Simulation summary

compound & space group & case & expt. & theory & remark & result \\
\hline
Nb5V & C2/m & - & - & PET-MAD-S 1.6 (machine-learned potential) & - & GH 13.56 GPa; modulus of elasticity (Hill average) 39.24 GPa; Poisson's ratio (Voigt–Reuss–Hill average) 0.447; speed of sound (longitudinal, polycrystalline) 4.149 km s⁻¹; isotropic aggregate VS 1.289 km s⁻¹; Debye temperature from elastic wave velocities 168.4 K \\
IrAl3 & P63/mmc & (0001) surface, 15.5 Å film & - & rMS-RPBEl & - & specific surface energy 1.59 J m-2 \\
ordered ZnS0.625Se0.125Te0.25 & No. 156 & - & - & HSE & - & theoretical maximum bandgap in the neighbourhood of the Fermi energy 1.254 eV; theoretical energy separation between the highest filled and lowest empty states 1.254 eV \\
ordered Mg0.5Hg0.5O (001) surface & No. 15 & 8.0 Å slab & - & r²SCAN & - & electron affinity χ 3.30 eV \\
AuAg2Sn & No. 119 & - & - & r²SCAN+SOC & - & density of electronic states g(E) within roughly 0.4 eV on either side of the Fermi level 0.239 states/eV per atom \\
FeMnAl2 & No. 123 & zinc-for-iron substitution (Zn_Fe), substituted fraction x = 1/8 & - & GGA-PBEsol & - & density of electronic states g(E) within roughly 0.4 eV on either side of the Fermi level 0.820 states/eV per atom; DOS spin polarization near EF -26.64 %; cell spin magnetic moment 16.88 Bohr magnetons; largest local spin magnetic moment μ_spin 2.409 Bohr magnetons \\
Ca4Ag4Bi3Sb & Pm & - & - & r²SCAN+D3(BJ)-ATM & - & enthalpy of mixing ΔH_mix from the Pnma end members CaAgSb and CaAgBi 1.678 meV/atom \\
HfAgCu & No. 123 & - & - & r²SCAN & - & atomic volume 16.6 A^3/atom \\
rutile IrO2 & - & rhenium-for-iridium substitution (Re_Ir), substituted fraction x = 1/8 & - & r²SCAN & - & cell parameter a 4.504 angstrom; lattice constant c 3.159 angstrom; average distance from the impurity site to the 6 nearest atoms 1.947 angstrom; relative change in mean atomic volume 0.634 % \\
KLiZnTe2 & No. 119 & - & - & PET-OMat-S (machine-learned potential) & - & elastic stiffness constant C44 3.85 GPa; Poisson's ratio (Voigt–Reuss–Hill average) 0.320; speed of sound (longitudinal, polycrystalline) 2.726 km s⁻¹; isotropic aggregate VS 1.402 km s⁻¹; Debye temperature from elastic wave velocities 151.4 K \\
Co5Si3 & No. 193 & neutral missing cobalt atom (v_Co) (15-fold site), calculated in a cell of 32 atoms & - & GGA-PBEsol & - & density of electronic states g(E) within roughly 0.4 eV on either side of the Fermi level 0.902 states/eV per atom; DOS spin polarization near EF -37.20 %; cell spin magnetic moment 9.289 Bohr magnetons; largest local spin magnetic moment μ_spin 0.798 Bohr magnetons \\
Ta3Ru4Al & No. 123 & - & - & MACE-MPA-0 (machine-learned potential) & - & heat of formation -0.50 eV/atom \\
BaPt4Al4 & I4/m & - & - & PET-MAD-S 1.6 (machine-learned potential) & - & lowest optical phonon frequency at Γ (imaginary shown as negative) 36.02 cm-1 \\
RuBiSb (010) surface & No. 14 & 6.8 Å slab & - & GGA-PBEsol & - & specific surface energy 1.12 J m-2 \\
TiAu3Zn2 & No. 123 & - & - & GGA-PBEsol & - & bulk modulus 144 GPa \\
W2Mo2RuRhCo10 & No. 44 & - & - & r²SCAN & doubtful: it includes the strain energy of another functional's geometry & enthalpy of mixing ΔH_mix from the Amm2 end members WMoRhCo5 and WMoRuCo5 -16.42 meV/atom \\
BaCuAs & No. 194 & neutral missing copper atom (v_Cu), supercell size: 24 atoms, reference: pure elements & - & r²SCAN & - & formation energy 0.40 eV \\
Zr3Ti3CoSe2 & No. 189 & - & - & GGA-PBEsol & - & density of electronic states g(E) within roughly 0.4 eV on either side of the Fermi level 0.828 states/eV per atom; GH 80.06 GPa; modulus of elasticity (Hill average) 202.9 GPa; elastic stiffness constant C11 235.8 GPa; elastic stiffness constant C12 88.66 GPa; elastic stiffness constant C13 106.1 GPa \\
Al7As3Sb4 & No. 160 & neutral antisite antimony on the arsenic sublattice (Sb_As) (site 3 of 3), calculated in a cell of 42 atoms & - & r²SCAN & - & theoretical maximum bandgap in the neighbourhood of the Fermi energy 0.957 eV; theoretical energy separation between the highest filled and lowest empty states 0.957 eV \\
TaCo (010) surface & No. 63 & 8.3 Å slab & - & r²SCAN+rVV10 & - & work function 3.93 eV \\
V2ZnN (10-10) surface & No. 194 & 7.4 Å slab & - & r²SCAN+rVV10 & - & specific surface energy 2.88 J m-2 \\
CaTi2O5 & No. 2 & - & - & LDA+U & doubtful & average electron effective mass 1.32 m_0 \\
YbBr2 & No. 61 & - & a = 7.107 Å (single crystal, 293 K, single-crystal X-ray diffraction, on the paper's own axes) & HSE & doubtful: two programs disagree under PBEsol & cell parameter a 7.164 angstrom; lattice parameter b 14.01 angstrom; lattice constant c 7.387 angstrom \\
RuRh2Pd (110) surface & No. 123 & 7.6 Å slab & - & r²SCAN & - & density of electronic states g(E) within roughly 0.2 eV on either side of the Fermi level 1.273 states/eV per atom \\